Simulation summary

rSCAN predicts that scandium monoselenide (P-6m2, #187) has a cell volume per atom of 20.6 Å³ per atom. Experimentally, ScSe (Fm-3m) has a volume of 20.09 Å³/atom (diffraction).
r2SCAN meta-GGA predicts that Pd3In (Pm-3m, #221) has a crystal density of 11.27 g/cm³, an average nearest-neighbor distance of 2.828 Å, a unit-cell edge length a of 3.999 Å and a mean bond length between the Pd site and its 12 nearest neighbours of 2.828 Å.
SOGGA11-X predicts that CsKH2I4 (I422, #97) (on the lattice of CsRbH2I4) has a calculated band gap of 5.90 eV.
HSE03 gives ScCuSSe (P3m1, #156) a calculated band gap of 1.52 eV.
DFT (PBEsol) gives KLiS (P-6m2) a cell volume per atom of 22.3 Å³ per atom.
DFT (PBEsol) predicts that Tl3VSe4 (I-43m, #217) (+1.5% biaxial strain in the (111) plane) has a cell volume per atom of 28.4 Å³ per atom.
HSE06 hybrid DFT predicts that WPd3 (I4/mmm, #139) (-1% uniaxial strain along [110]) has a calculated band gap of 0.00 eV.
DSH predicts that spinel cadmium aluminate (Fd-3m, #227) has a calculated minimum direct energy gap of 5.988 eV.